HSE06 run on rhombohedral BaCu2Ga (R-3m) finished: theoretical band gap E_g = 0.0 eV
PBEsol run on chalcostibite CuSbS2 (Pnma), -2.4% uniaxial strain along [010] finished: wavenumber of the lowest-lying optical phonon at the Brillouin zone centre (negative if imaginary) = 32.05 cm-1
r²SCAN run on In2B3P5 (Imm2) finished: mass density = 4.282 g cm⁻³, mean NN distance = 2.086 Å, cell length a = 3.481 Å, unit-cell parameter b = 18.66 Å, unit-cell parameter c = 4.977 Å, In-site bond length averaged over the 4 nearest neighbours = 2.495 Å
BEEF-vdW run on rhombohedral In5Ga2Sb3As4 (R3m) finished: theoretical band gap E_g = 0.0 eV
HSE06 run on hexagonal SrRu2Ga3 (P6/mmm), on the lattice of CaRu2Ga3 finished: theoretical band gap E_g = 0.0 eV
optPBE-vdW run on hexagonal BSe (P63mc) finished: V/N = 16 Å^3/atom
LDA run on trigonal Cd2Pb2SSe3 (P3m1) finished: relative permittivity ε_r (electronic contribution, averaged over directions) = 8.543, n_∞ (orientational average) = 2.923
r²SCAN run on hexagonal LiBeAs (P63/mmc) finished: V/N = 13 Å^3/atom; vs experiment: LiBeAs (P4/nmm): volume = 14.57 Å³/atom (diffraction)
r2SCAN+SOC run on Hf3TaN (Pm-3m) finished: V/N = 17 Å^3/atom
WC run on La2N (P4/mmm), on the lattice of La2O finished: N(E) within ~0.2 eV of E_F = 0.715 states/eV per atom, average v_F = 5.007 10⁵ m/s
HSE06+D3(BJ) run on monoclinic Bi2OS2 (C2/m) finished: V/N = 22 Å^3/atom
HSE06 run on tetragonal Ti5MoCo4 (P4/mmm) finished: N(E) within ~0.2 eV of E_F = 0.668 states/eV per atom
SevenNet-0 (machine-learned potential) run on Bi2Sb4O8S (P-1) finished: V/N = 20 Å^3/atom
PET-MAD-S 1.6+D3(BJ) (machine-learned potential) run on trigonal W3MoS3Se5 (P3m1), at 1.5 GPa finished: wavenumber of the lowest-lying optical phonon at the Brillouin zone centre (negative if imaginary) = 11.76 cm-1
r²SCAN run on cubic Ca6ZrSe8 (Fm-3m), at 1 GPa (remark: without LO-TO splitting) finished: ω_max(Γ) = 269 cm-1
r²SCAN run on trigonal LuScCu2O4 (P-3m1) finished: static relative permittivity = 12
PBEsol run on trigonal RbLiGeF6 (P312) finished: V/N = 16 Å^3/atom
MACE-MPA-0 (machine-learned potential) run on monoclinic Sr6SeSTe4 (C2/m) finished: transverse acoustic velocity v_T in polycrystalline form = 2.207 km/s, θ_D from elastic constants = 222.6 K
TASK run on tetragonal CuIn4AlS8 (P-42m) finished: electron band mass = 0.28 m_0
PET-OMat-S (machine-learned potential) run on Cu4SnSiS6 (Cm), -2.4% biaxial strain in the (001) plane (remark: without LO-TO splitting) finished: ω_max(Γ) = 519 cm-1
PET-OMAD-S (machine-learned potential) run on Zr2Nb4C3 (P-3m1) (remark: without LO-TO splitting) finished: ω_max(Γ) = 613 cm-1
HSE06 run on cubic PbTaO3 (Pm-3m) finished: theoretical band gap E_g = 0.0 eV
r²SCAN run on tetragonal BSi2P (I-42d), at 4 GPa finished: wavenumber of the lowest-lying optical phonon at the Brillouin zone centre (negative if imaginary) = 215.3 cm-1, average κ_L at 300 K = 179.9 W/m·K, phonon thermal conductivity κ_ph in the plane normal to c at 300 K = 179.0 W/m·K, lattice thermal conductivity parallel to c (300 K) = 181.7 W/m·K, directionally averaged lattice thermal conductivity at 300 K without isotope scattering = 193.2 W/m·K
PET-OMAD-S (machine-learned potential) run on orthorhombic In4N3Sb (Pmm2) finished: ΔE_f = 0.1 eV atom⁻¹
MACE-MPA-0 (machine-learned potential) run on Mg3BeP2O (P4/mmm) (remark: without LO-TO splitting) finished: ω_max(Γ) = 821 cm-1
LDA run on Cs2MgZnAg2Se4 (C222) finished: electron band mass = 0.24 m_0
LDA run on NaCa2AsO (P4/mmm) finished: wavenumber of the lowest-lying optical phonon at the Brillouin zone centre (negative if imaginary) = 108.4 cm-1
PBEsol run on GaAl3N4 (R3m), +2% biaxial strain in the (0001) plane, other dimensions held finished: E_strain = 12.91 meV/atom, half-trace of the in-plane stress tensor (compression negative) = 9.374 GPa
HSE06 run on rhombohedral HfNbC2 (R-3m), +1% biaxial strain in the (11-20) plane (remark: doubtful: the average over energy may be far from the value at the Fermi level itself, and can even change the other way) finished: N(E) within ~0.2 eV of E_F = 0.276 states/eV per atom
r²SCAN run on orthorhombic OsNi5 (Cmmm) finished: ΔE_f = 0.1 eV atom⁻¹
LDA run on L12 TiAl3 finished: N(E) within ~0.4 eV of E_F = 0.555 states/eV per atom
r²SCAN run on Heusler Co2MnGa (Fm-3m), +2% biaxial strain in the (111) plane finished: N(E) within ~0.2 eV of E_F = 0.814 states/eV per atom, average v_F = 2.247 10⁵ m/s, spin polarization near the Fermi level = -5.68 %, maximum local spin moment = 3.093 μB, E_strain = 12.45 meV/atom, half-trace of the in-plane stress tensor (compression negative) = 7.918 GPa; vs experiment: unstrained Co2MnGa (L21, Fm-3m): ordered moment = 3 μB (for Mn)